{"formula": "Cd2PbS3", "sg": "Cc, monoclinic", "case": "-1.2% uniaxial strain along [010]", "xc": "GGA-PBEsol", "a-axis lattice constant [angstrom]": 7.441, "b-axis lattice constant [angstrom]": 13.43, "unit cell dimension c [angstrom]": 6.987, "density ρ [g/cm³]": 5.378, "average nearest-neighbor distance [angstrom]": 2.556, "minimum distance from Cd to its nearest neighbors [angstrom]": 2.520}
{"formula": "Sn2AsF", "sg": "Pmn21", "case": "at 1.5 GPa", "xc": "rev-vdW-DF2", "a-axis lattice constant [angstrom]": 3.970, "b-axis lattice constant [angstrom]": 9.780, "unit cell dimension c [angstrom]": 4.973, "density ρ [g/cm³]": 5.699, "average nearest-neighbor distance [angstrom]": 2.510, "minimum distance from As to its nearest neighbors [angstrom]": 2.662}
{"formula": "ordered Zr0.5Ti1.5NbN3", "sg": "P4/mmm, tetragonal", "xc": "r²SCAN", "a-axis lattice constant [angstrom]": 3.096, "unit cell dimension c [angstrom]": 13.05, "density ρ [g/cm³]": 6.700, "average nearest-neighbor distance [angstrom]": 2.120, "minimum distance from Nb to its nearest neighbors [angstrom]": 2.129, "distance from Nb to its farthest first-shell neighbor [angstrom]": 2.333}
{"formula": "PbBi", "sg": "P4/mmm", "xc": "GGA-PBEsol", "a-axis lattice constant [angstrom]": 3.458, "unit cell dimension c [angstrom]": 5.089, "density ρ [g/cm³]": 11.36, "average nearest-neighbor distance [angstrom]": 3.458, "shortest interatomic distance involving Pb [angstrom]": 3.458}
{"formula": "MnKSiO4", "sg": "P1, triclinic", "xc": "PBE+U", "a-axis lattice constant [angstrom]": 5.119, "b-axis lattice constant [angstrom]": 5.333, "unit cell dimension c [angstrom]": 8.739}
{"formula": "Cd3TeO6", "sg": "P21/c", "case": "+2% biaxial strain in the (001) plane", "experiment": "Cd3TeO6 (P21/c): a = 5.499, b = 5.639 Å (X-ray diffraction, on the paper's own axes)", "xc": "GGA-PBEsol", "a-axis lattice constant [angstrom]": 5.626, "b-axis lattice constant [angstrom]": 5.777, "unit cell dimension c [angstrom]": 9.728, "density ρ [g/cm³]": 7.270, "average nearest-neighbor distance [angstrom]": 2.047, "minimum distance from O to its nearest neighbors [angstrom]": 1.947}
{"formula": "EuGeP2", "sg": "P3m1, trigonal", "xc": "GGA-PBEsol", "a-axis lattice constant [angstrom]": 4.032, "unit cell dimension c [angstrom]": 7.479, "density ρ [g/cm³]": 4.519, "average nearest-neighbor distance [angstrom]": 2.429}
{"formula": "KScCd2F8", "sg": "Cm", "case": "+0.75% uniaxial strain along [010]", "xc": "GGA-PBE", "a-axis lattice constant [angstrom]": 17.35, "b-axis lattice constant [angstrom]": 4.155, "unit cell dimension c [angstrom]": 6.574, "density ρ [g/cm³]": 3.270, "average nearest-neighbor distance [angstrom]": 2.104, "minimum distance from Sc to its nearest neighbors [angstrom]": 1.927}
{"formula": "CuGaS2", "sg": "P3m1", "experiment": "CuGaS2 (gallite, I-42d): density = 4.35 g/cm³ (calculated from X-ray cell)", "xc": "GGA-PBEsol", "a-axis lattice constant [angstrom]": 3.726, "unit cell dimension c [angstrom]": 6.132, "density ρ [g/cm³]": 4.445, "distance from S to its farthest first-shell neighbor [angstrom]": 2.384}
{"formula": "Pd3Nb2Se8", "sg": "Pbam", "xc": "GGA-PBE", "a-axis lattice constant [angstrom]": 11.22, "b-axis lattice constant [angstrom]": 15.57, "unit cell dimension c [angstrom]": 3.613, "density ρ [g/cm³]": 5.981, "average nearest-neighbor distance [angstrom]": 2.493, "minimum distance from Se to its nearest neighbors [angstrom]": 2.463}
{"formula": "ordered Ga0.25Al0.75N", "sg": "Pm, monoclinic", "case": "+1% biaxial strain in the (010) plane", "xc": "GGA-PBEsol", "a-axis lattice constant [angstrom]": 5.094, "b-axis lattice constant [angstrom]": 3.112, "unit cell dimension c [angstrom]": 5.472, "density ρ [g/cm³]": 3.957, "average nearest-neighbor distance [angstrom]": 1.905, "minimum distance from N to its nearest neighbors [angstrom]": 1.893}
{"formula": "cubic barium stannate", "case": "-1% biaxial strain in the (111) plane", "experiment": "unstrained BaSnO3 (Pm-3m): density = 7.24 g/cm³; unstrained BaSnO3 (cubic perovskite, Pm-3m): a = 4.115 Å", "xc": "GGA-PBEsol", "a-axis lattice constant [angstrom]": 4.105, "density ρ [g/cm³]": 7.302, "average nearest-neighbor distance [angstrom]": 2.219, "minimum distance from Sn to its nearest neighbors [angstrom]": 2.052, "distance from Sn to its farthest first-shell neighbor [angstrom]": 2.052, "strain along the (111) plane normal [%]": 0.638}
{"formula": "CrMo3N4", "sg": "C2/m, monoclinic", "case": "+1.5% uniaxial strain along [0001]", "xc": "GGA-PBEsol", "a-axis lattice constant [angstrom]": 4.839, "b-axis lattice constant [angstrom]": 2.790, "unit cell dimension c [angstrom]": 11.16, "density ρ [g/cm³]": 8.729, "average nearest-neighbor distance [angstrom]": 2.115, "minimum distance from Mo to its nearest neighbors [angstrom]": 2.160}
{"formula": "ReWSe4", "case": "2D sheet", "xc": "r²SCAN", "a-axis lattice constant [angstrom]": 3.303, "b-axis lattice constant [angstrom]": 5.882, "average nearest-neighbor distance [angstrom]": 2.522, "geometric thickness (center to center of the outermost atoms) [angstrom]": 3.698, "minimum distance from Re to its nearest neighbors [angstrom]": 2.499, "distance from Re to its farthest first-shell neighbor [angstrom]": 2.792}
{"formula": "KAs4O6I", "sg": "P6/mmm", "case": "+1% biaxial strain in the (0001) plane", "experiment": "unstrained KAs4O6I (P6/mmm): a = 5.27, c = 9.157 Å (diffraction)", "xc": "GGA-PBE", "a-axis lattice constant [angstrom]": 5.420, "unit cell dimension c [angstrom]": 9.536, "density ρ [g/cm³]": 3.845, "average nearest-neighbor distance [angstrom]": 2.121, "minimum distance from As to its nearest neighbors [angstrom]": 1.850, "distance from As to its farthest first-shell neighbor [angstrom]": 1.850}
{"formula": "ordered PbGeS1.5Se1.5", "sg": "C2/m, monoclinic", "xc": "rev-vdW-DF2", "a-axis lattice constant [angstrom]": 18.47, "b-axis lattice constant [angstrom]": 3.764, "unit cell dimension c [angstrom]": 7.092, "density ρ [g/cm³]": 6.057, "average nearest-neighbor distance [angstrom]": 2.608, "∠(a, c) of the conventional cell [°]": 96.99}
{"formula": "NaLiNb2O4", "sg": "P-3m1", "xc": "GGA-PBE", "a-axis lattice constant [angstrom]": 2.948, "unit cell dimension c [angstrom]": 11.09, "density ρ [g/cm³]": 5.564, "average nearest-neighbor distance [angstrom]": 2.172}
{"formula": "Mo5W2N7", "sg": "P-6m2, hexagonal", "case": "+3% biaxial strain in the (0001) plane", "xc": "r²SCAN", "a-axis lattice constant [angstrom]": 2.952, "unit cell dimension c [angstrom]": 19.67, "density ρ [g/cm³]": 10.58, "average nearest-neighbor distance [angstrom]": 2.194, "minimum distance from N to its nearest neighbors [angstrom]": 2.177, "distance from N to its farthest first-shell neighbor [angstrom]": 2.249}
{"formula": "LaLuO3", "sg": "Pnma", "case": "+3% uniaxial strain along [010]", "xc": "GGA-PBE", "a-axis lattice constant [angstrom]": 5.966, "b-axis lattice constant [angstrom]": 8.651, "unit cell dimension c [angstrom]": 5.774, "density ρ [g/cm³]": 8.065, "average nearest-neighbor distance [angstrom]": 2.248, "minimum distance from Lu to its nearest neighbors [angstrom]": 2.190}
{"formula": "MoCTe", "sg": "Cmc2_1, orthorhombic", "xc": "PBE+D3(BJ)", "a-axis lattice constant [angstrom]": 2.958, "unit cell dimension c [angstrom]": 4.766, "density ρ [g/cm³]": 7.914, "average nearest-neighbor distance [angstrom]": 2.200}
{"formula": "In3Se2S", "case": "2D sheet", "xc": "r²SCAN", "a-axis lattice constant [angstrom]": 3.985, "b-axis lattice constant [angstrom]": 20.69, "average nearest-neighbor distance [angstrom]": 2.600, "geometric thickness (center to center of the outermost atoms) [angstrom]": 5.399, "minimum distance from In to its nearest neighbors [angstrom]": 2.538, "distance from In to its farthest first-shell neighbor [angstrom]": 2.800}
{"formula": "ordered VSi0.5Ge0.5", "sg": "Pmmm, orthorhombic", "xc": "GGA-PBEsol", "a-axis lattice constant [angstrom]": 3.261, "b-axis lattice constant [angstrom]": 3.753, "unit cell dimension c [angstrom]": 4.347, "density ρ [g/cm³]": 6.324, "average nearest-neighbor distance [angstrom]": 2.486}
{"formula": "LiInO2 (lithium indium oxide)", "sg": "I4_1/amd, tetragonal", "case": "-1.2% biaxial strain in the (001) plane", "experiment": "unstrained LiInO2 (tetragonal, α-LiFeO2 type, I41/amd): a = 4.316, c = 9.347 Å (X-ray diffraction)", "xc": "GGA-PBE", "a-axis lattice constant [angstrom]": 4.322, "unit cell dimension c [angstrom]": 9.747, "density ρ [g/cm³]": 5.608, "average nearest-neighbor distance [angstrom]": 2.171, "minimum distance from Li to its nearest neighbors [angstrom]": 2.171, "distance from Li to its farthest first-shell neighbor [angstrom]": 2.171}
{"formula": "ordered Hf0.5Ti0.5Se2", "sg": "P-3m1, trigonal", "xc": "r2SCAN+D3(BJ)", "a-axis lattice constant [angstrom]": 3.653, "unit cell dimension c [angstrom]": 12.20, "density ρ [g/cm³]": 6.386, "average nearest-neighbor distance [angstrom]": 2.608, "minimum distance from Se to its nearest neighbors [angstrom]": 2.573, "distance from Se to its farthest first-shell neighbor [angstrom]": 2.643}
{"formula": "Co9Fe", "sg": "P-6m2, hexagonal", "case": "at 3 GPa", "xc": "GGA-PBE", "a-axis lattice constant [angstrom]": 2.478, "unit cell dimension c [angstrom]": 20.20, "density ρ [g/cm³]": 9.067, "average nearest-neighbor distance [angstrom]": 2.460, "minimum distance from Co to its nearest neighbors [angstrom]": 2.454, "distance from Co to its farthest first-shell neighbor [angstrom]": 2.534}
{"formula": "La2Mn2Ni", "sg": "Cmce", "xc": "GGA-PBE", "a-axis lattice constant [angstrom]": 5.263, "b-axis lattice constant [angstrom]": 10.35, "unit cell dimension c [angstrom]": 7.773}
{"formula": "ordered Hf0.25Ti0.75N", "sg": "P4/mmm, tetragonal", "case": "-1% biaxial strain in the (001) plane", "xc": "GGA-PBE", "a-axis lattice constant [angstrom]": 3.044, "unit cell dimension c [angstrom]": 8.696, "density ρ [g/cm³]": 7.790, "average nearest-neighbor distance [angstrom]": 2.107, "minimum distance from Hf to its nearest neighbors [angstrom]": 2.153, "distance from Hf to its farthest first-shell neighbor [angstrom]": 2.217}
{"formula": "Al2ScYN4", "sg": "Cmmm, orthorhombic", "xc": "GGA-PBE", "a-axis lattice constant [angstrom]": 6.330, "b-axis lattice constant [angstrom]": 8.935, "unit cell dimension c [angstrom]": 3.162, "density ρ [g/cm³]": 4.528, "average nearest-neighbor distance [angstrom]": 2.209, "minimum distance from Al to its nearest neighbors [angstrom]": 2.235}
{"formula": "Sn5Si7", "sg": "Cm, monoclinic", "case": "+2% biaxial strain in the (001) plane", "xc": "r²SCAN", "a-axis lattice constant [angstrom]": 18.60, "b-axis lattice constant [angstrom]": 4.241, "unit cell dimension c [angstrom]": 8.308, "density ρ [g/cm³]": 4.118, "average nearest-neighbor distance [angstrom]": 2.502, "minimum distance from Si to its nearest neighbors [angstrom]": 2.381}
{"formula": "TaScCl8", "sg": "P2, monoclinic", "case": "+2% biaxial strain in the (001) plane", "xc": "PBE+D3(BJ)", "a-axis lattice constant [angstrom]": 6.253, "density ρ [g/cm³]": 3.073, "average nearest-neighbor distance [angstrom]": 2.342, "minimum distance from Cl to its nearest neighbors [angstrom]": 2.262, "distance from Cl to its farthest first-shell neighbor [angstrom]": 2.561, "strain along the (001) plane normal [%]": -0.700}
{"formula": "paratellurite (tellurium dioxide)", "experiment": "a = 4.8 Å (tetragonal), density = 5.99 g/cm³ (tetragonal, 298 K, X-ray density)", "xc": "GGA-PBEsol", "a-axis lattice constant [angstrom]": 4.821, "unit cell dimension c [angstrom]": 7.447, "density ρ [g/cm³]": 6.125}
{"formula": "Co2SSb2O", "sg": "Pm, monoclinic", "xc": "GGA-PBE", "a-axis lattice constant [angstrom]": 4.700, "b-axis lattice constant [angstrom]": 3.569, "unit cell dimension c [angstrom]": 5.721, "density ρ [g/cm³]": 7.086, "average nearest-neighbor distance [angstrom]": 2.219, "∠(a, c) of the conventional cell [°]": 90.79}